Computed values

- ScNbSn4 [#97], (110)-plane biaxial strain: +1.5%: GGA-PBEsol density of states within about 0.2 eV of the Fermi level 0.766 states/eV per atom, energy relative to the unstrained cell 4.441 meV/atom, mean in-plane stress, positive in tension 2.076 GPa
- Fe3AlO6 [R3]: PET-OMat-S (machine-learned potential) volume 10.1 Å³/atom
- CeLaCo2Si2 [#99], (001)-plane biaxial strain: +1%: LDA magnetic moment 0.04 μB/atom
- α-GaPO4 [P3121], +3.6% biaxial strain in the (0001) plane: GLLB-SC (remark: doubtful) hole mass (harmonic mean over directions) 5.720 m_e
- Pt4CoAl3 [#156], constrained to the Rh4CoAl3 lattice: r²SCAN magnetic moment 0.19 μB/atom
- GeBiSbSe4 [#160]: rev-vdW-DF2 volume 26.7 Å³/atom
- Mg2HgSn2S5 [#139]: GGA-PBE density 4.940 g/cm³, mean distance to the nearest neighbour 2.639 Å, lattice constant a 3.914 Å, lattice constant c 28.39 Å, mean distance from the Hg site to its 6 nearest neighbours 2.933 Å
- SiO2 [P1], +2% biaxial strain in the (001) plane, other dimensions held: GGA-PBEsol (remark: doubtful) hole mass (harmonic mean over directions) 4.445 m_e
- Li2TaNbO6 [#146], under 4.5 GPa: GGA-PBEsol change in volume -3.317 %
- δ′-Ti2N [I41/amd], -1% biaxial strain in the (100) plane: GGA-PBE volume 12.6 Å³/atom [measured: unstrained Ti2N (I41/amd): volume 12.58 Å³/atom (diffraction)]
- Na6LiAuS4 [#12]: GGA-PBEsol volume 22.8 Å³/atom
- Li2ZrTeO6 [R3], +0.8% biaxial strain in the (0001) plane: GGA-PBE (remark: without LO-TO splitting) highest zone-center phonon 763 cm-1